According to HSE12, orthorhombic Ca1 Pt1 Si1 in Pnma has a computed band gap of 0.00 eV.
According to HSE06, the (010) surface of MnFe3Co in Imm2 (5.2 Å film) has a computed band gap of 0.00 eV.
According to HSE06, a (11-20) film of GaAl3P3As (about 10 Å thick (on the ordered crystal's own axes), with N for the outermost As) has a computed band gap of 2.55 eV.
At the HSE06 level, the hexagonal Ag1 Au1 Na2 Te2 (11-20) surface in P-6m2 (slab thickness = 9.3 Å) shows a computed band gap of 2.76 eV.
At the HSE06 level, the orthorhombic K2 Pd3 Te4 (0 0 1) surface in Fmmm (slab thickness = 20.2 Å) shows a computed band gap of 0.97 eV.
According to LDA, the orthorhombic Al2 As5 Ga1 In2 (0 1 0) surface in Imm2 (slab thickness = 6.2 Å) has a computed band gap of 0.24 eV.
As measured, Pd0.5Co0.5 (alloy) has a band gap of 0 eV (metallic, no gap). According to r²SCAN, trigonal Co1 Pd1 in P-3m1 has a computed band gap of 0.00 eV.
According to HSE06+D3(BJ), ZrTiSSe3 in P1 (remark: doubtful) has a computed band gap of 0.22 eV.
At the HSE06+D3 level, a freestanding sheet of monoclinic Bi4 Sb2 Se4 Te5 in Cm (2-layer stack) shows a computed band gap of 0.89 eV.
At the HSE06 level, a (110) slab of Pd2 Sn1 Y1 (≈7 Å thick, Pd → Ni substitution at the outermost Pd sites) shows a computed band gap of 0.00 eV.
According to r2SCAN+rVV10, a sheet of VSn2Se6 in P-31m (1 layer) has a computed band gap of 0.00 eV.
According to HSEsol, monoclinic Hf2 S6 Sn1 Te2 Ti1 in Pm has a computed band gap of 0.00 eV.
According to PBEsol, the tetragonal B2 Mg1 S4 (1 0 0) surface in I4/m (slab thickness = 13.5 Å) has a computed band gap of 2.17 eV.
At the PBEsol level, Li4ZnN2 in R-3m shows a computed band gap of 1.07 eV.
As measured, NiSb2O6 (tetragonal trirutile, P42/mnm) has a band gap of 3.2 eV (powder, nanostructure, UV-vis absorption). At the PBEsol+DMFT level, the trirutile-type nickel antimonate (1 0 0) surface (slab thickness = 4.7 Å) shows a computed band gap of 2.19 eV.
According to r2SCAN+rVV10, a sheet of Mg2Ga2S2Se3 in P-3m1 (1 layer) has a computed band gap of 1.38 eV.
At the HSE06 level, monoclinic Ag2 Ba1 Bi2 in P2_1/m shows a computed band gap of 0.00 eV.
According to HSE06, Nb4O5 in P42/nmc has a computed band gap of 0.00 eV.
At the HISS+SOC level, the (010) surface of In3BAs2Sb2 in Cm (8.4 Å film) shows a computed band gap of 1.39 eV.
According to PBEsol, cubic Ag1 Bi1 In1 in F-43m has a computed band gap of 0.00 eV.
At the r2SCAN+rVV10 level, Na3LiPtO4 in Cm (remark: doubtful: a missing or small moment may come from starting with too little spin, or none) shows a computed band gap of 0.00 eV.
Measurements on bulk Cu2 O2 S2 Sr2 Zn1 (I4/mmm) find a band gap of 2.7 eV. According to r²SCAN, the tetragonal Cu2 O2 S2 Sr2 Zn1 (1 0 0) surface in I4/mmm (slab thickness = 6.0 Å) has a computed band gap of 0.65 eV.
According to r²SCAN, tetragonal Pd4 Zn5 Zr1 in P4/mmm has a computed band gap of 0.00 eV.
At the HSE06 level, monoclinic Fe1 Ge2 Na1 O6 in C2/c (remark: not the ground state) shows a computed band gap of 3.92 eV.